Computed values

## triclinic SrAl2Ga2S7 (No. 2)
SevenNet-l3i5 (machine-learned potential) results
volume per atom: 25 Å³/atom

## A15 V3Ni
LDA results
volume per atom: 12 Å³/atom

## tetragonal Mo2RuRh3Si2 (No. 107)
r2SCAN results
volume per atom: 13 Å³/atom

## orthorhombic ordered Sn0.25Si0.75 (No. 59)
r2SCAN results
volume per atom: 23 Å³/atom

## orthorhombic LaZnAl2Ge (No. 42)
optB88-vdW results
volume per atom: 21 Å³/atom

## monoclinic Ta2Se3 (No. 11), (100) biaxial strain, ε = -1.2%
PBEsol results
volume per atom: 19 Å³/atom

## cubic K2HfTeO6 (No. 225), +1.2% uniaxial deformation along [001]
r2SCAN+D3(BJ) results
volume per atom: 13 Å³/atom

## cubic inverse perovskite Ca3GeO, -0.75% uniaxial deformation along [001]
PBEsol results
volume per atom: 20 Å³/atom
experimental value: unstrained Ca3GeO (Pm-3m): volume = 21.14 Å³/atom (diffraction)

## Cs5H3F2 (C2/m), +1.2% biaxial strain in the (001) plane
PBEsol results
volume per atom: 29 Å³/atom

## Li2O (Pnma)
AM05 results
volume per atom: 8 Å³/atom
experimental value: Li2O (Fm-3m): volume = 8.18 Å³/atom (diffraction)

## monoclinic ScYAl2N4 (No. 10)
PBEsol results
volume per atom: 11 Å³/atom

## LaSi2Sb (P4/mmm)
TM results
volume per atom: 22 Å³/atom

## Ag2ZnSiS2Se2 (Fmm2)
PET-OMAD-S (machine-learned potential) results
volume per atom: 22 Å³/atom

## monoclinic LuScGe2O7 (No. 5)
SevenNet-0+D3(BJ) (machine-learned potential) results
volume per atom: 13 Å³/atom

## tetragonal Zr2VZn (No. 123)
MACE-MPA-0 (machine-learned potential) results
volume per atom: 19 Å³/atom

## tetragonal HfV2Mn3 (No. 123)
PBEsol results
volume per atom: 13 Å³/atom

## cubic ZrAuZn2 (No. 216)
PET-OMAD-S (machine-learned potential) results
volume per atom: 17 Å³/atom

## rhombohedral Ge2AlTaO6 (No. 166)
PBEsol results
volume per atom: 12 Å³/atom

## rhombohedral BaCaBiTaO6 (No. 146)
PBEsol results
volume per atom: 15 Å³/atom

## orthorhombic Ti2Co3Al (No. 65)
PBEsol results
volume per atom: 12 Å³/atom

## trigonal Al6N5P (No. 157), (0001) biaxial strain, ε = +2.4%
LAK results
volume per atom: 12 Å³/atom

## rhombohedral Ge3C (No. 166), (0001) biaxial strain, ε = +1.6%
HSE06 results
volume per atom: 18 Å³/atom

## tetragonal ordered Cd0.8Hg0.2Te (No. 82)
r2SCAN results
volume per atom: 35 Å³/atom

## rhombohedral ordered InSe0.75S0.25 (No. 160), at 0.5 GPa
rVV10 results
volume per atom: 29 Å³/atom